crystal & space group & system & functional & remark & result & experimental value \\
\hline
argutite (GeO2) & - & - & vdW-DF-cx & - & theoretical energy band gap 1.58 eV & band gap = 4.68 eV (rutile) \\
trigonal ordered Al0.5Ga0.5P(11-20) surface & P3m1, trigonal & 5.8 Å film & PET-OMAD-S (machine-learned potential) & - & specific surface energy 0.91 J/m² & - \\
orthorhombic Ag2 Se1(100) surface & Cmcm, orthorhombic & 6.8 Å film & HSE06@PBE & - & theoretical lowest direct band-gap energy E_dir 1.933 eV & bulk Ag2 Se1 (P212121): band gap = 0.07 eV (approximate) \\
monoclinic Ge2 Hf1 Si6 Zr3 & C2, monoclinic & - & DFT-PBEsol & - & mean Hf–neighbor distance (10 nearest neighbors) 2.824 Å; mean Zr–neighbor distance (10 nearest neighbors) 2.827 Å & - \\
orthorhombic ordered In0.5Ga0.5N & Pmc21, orthorhombic & neutral In vacancy (V_{In}), 32-atom cell, from the pure elements & DFT-PBEsol & - & energy of formation 6.14 eV & - \\
ordered W0.5Mo0.5Si2 & - & slab cut parallel to the (010) plane, about 8 Å thick ({001} on the underlying tetragonal axes), with As for the outermost Si & DFT-PBEsol & doubtful & vacuum work function 4.82 eV & - \\
monoclinic Hf1 Se2 Te2 Zr1 & Pm, monoclinic & two-dimensional (2D) nanosheet, 1 layer & PBE+D3(BJ) & - & cleaving energy 0.47 J/m² & - \\
rutile (TiO2) & - & (110) facet, 13.1 Å film & DFT-PBEsol & doubtful: it includes the strain energy of another functional's geometry & specific surface energy 0.58 J/m² & TiO2 (rutile, P42/mnm): mean surface energy = 2.2 J/m² (anhydrous surface) \\
monoclinic Na3 O4 Sb1 & P2/c, monoclinic & - & PBE+D3 & doubtful: it includes the strain energy of another functional's geometry & formation enthalpy -1.70 eV per atom & Na3 O4 Sb1 (phase not stated): formation enthalpy = -352 kcal/mol (298 K) \\
monoclinic In1 S1 & C2/m, monoclinic & two-dimensional (2D) nanosheet, 2 layers & PBEsol+D3 & - & electron affinity 3.88 eV & - \\
trigonal Mo1 S3 Se1 W1 & P3m1, trigonal & substitutional Fe on the Mo site (Fe_{Mo}), 1 in 4 & r2SCAN+D3(BJ) & - & substitution energy 3.24 eV & - \\
orthorhombic Ge1 S1 Se1 Sn1 & Pmc21, orthorhombic & two-dimensional (2D) nanosheet, 3 layers & DFT (LDA) & - & harmonic average of the effective mass of holes over crystal directions 0.546 m_0 & - \\
rutile VO2 & P42/mnm & (100) surface, 4.5 Å film & DFT-PBEsol & doubtful: differences from other cells or methods may come from unequal k-meshes, smearings or other settings & largest atomic spin magnetic moment 0.769 μ_B & - \\
rhombohedral Al1 Ga1 In3 Sb5(11-20) surface & R3m, rhombohedral & 4.5 Å film & DFT-r2SCAN & - & VBM depth below vacuum 5.10 eV & - \\
In3Ga3B2N8 & Cm & - & r2SCAN+rVV10 & - & harmonic average of the effective mass of holes over crystal directions 0.344 m_0 & - \\
rhombohedral Ca1 Cd1 F4(11-20) surface & R-3m, rhombohedral & 5.7 Å film & PBE+D4 & - & VBM depth below vacuum 6.76 eV & - \\
orthorhombic Hf1 Mo1 Si1(001) surface & Pnma, orthorhombic & 12.2 Å film & DFT-PBEsol & - & average distance from each atom to its closest neighbor 2.561 Å; distance between the top and bottom atomic planes of the slab 10.55 Å; minimum nearest-neighbour distance 2.470 Å & - \\
monoclinic C2 Hf3 N4 Ti3 & Cm, monoclinic & neutral C vacancy (V_{C}) (next to 2 Hf and 4 Ti), 36-atom cell, from the pure elements & DFT-PBEsol & - & energy of formation 1.47 eV & - \\
1T-HfSe2 & P-3m1, trigonal & neutral Cu interstitial (Cu_{i}), 27-atom cell & DFT (LDA) & - & theoretical HOMO-LUMO energy gap ΔEHL 0.000 eV & - \\
hexagonal Cd1 Se3 Zn2 & P63mc, hexagonal & neutral Zn vacancy (V_{Zn}) (site 1 of 2), 48-atom cell & DFT-r2SCAN & - & theoretical largest energy gap near the Fermi level 1.335 eV; theoretical HOMO-LUMO energy gap ΔEHL 0.000 eV & - \\
In4GaP4As & Cm & (010) surface, 4.1 Å film & SCAN & - & VBM depth below vacuum 5.56 eV & - \\
kesterite Cu2ZnSnSe4 & - & substitutional Sb on the Sn site (Sb_{Sn}), 1 in 4 & PBE+D3(BJ) & doubtful: it includes the strain energy of another functional's geometry & substitution energy 1.10 eV & - \\
tetragonal Ge1 Mo1 Si1(110) surface & I4mm, tetragonal & 4.6 Å film & DFT (LDA) & - & density of states N(E) averaged over approximately EF ± 0.2 eV 0.769 states/eV per atom & - \\
monoclinic Co4 Mo1 V1 & C2/m, monoclinic & - & revPBE & - & magnetization M 0.55 μ_B/atom & - \\
Hf2TiC3 & P-3m1 & neutral C vacancy (next to 6 Hf), 24-atom cell, from the pure elements & DFT-r2SCAN & - & energy of formation 1.79 eV & - \\
trigonal ordered Ga0.875Al0.125P & P3m1, trigonal & neutral Al on the P site (Al_{P}) (site 1 of 8), 48-atom cell, from the pure elements & DFT-PBEsol & - & energy of formation 2.97 eV & - \\
trigonal Te & P3121 & (0001) surface, 9.9 Å film & SevenNet-0+D3(BJ) (machine-learned potential) & doubtful & specific surface energy 0.38 J/m² & - \\
cubic ordered Si0.875Ge0.125 & P-43m, cubic & - & PET-OMat-S (machine-learned potential) & - & polycrystalline shear wave velocity 4.673 km/s; Debye temperature from elastic wave velocities 559.9 K & - \\
diamond cubic Si & - & - & revPBE & - & theoretical energy band gap 0.68 eV & band gap = 1.1 eV (diamond cubic) \\
monoclinic Fe1 O4 Ta1(001) surface & P21/c, monoclinic & 7.6 Å film & DFT-r2SCAN & not the ground state & largest atomic spin magnetic moment 4.143 μ_B & - \\
orthorhombic BaF2(001) surface & Pnma, orthorhombic & 16.0 Å film & DFT-PBE & - & specific surface energy 0.36 J/m² & BaF2 (fluorite, Fm-3m): surface energy = 0.28 J/m² (controlled cleavage) \\
As1 Fe1 Na1 & - & slab cut parallel to the (100) plane, about 8 Å thick (on the ordered crystal's own axes) & DFT-PBE & - & vacuum work function 3.23 eV & - \\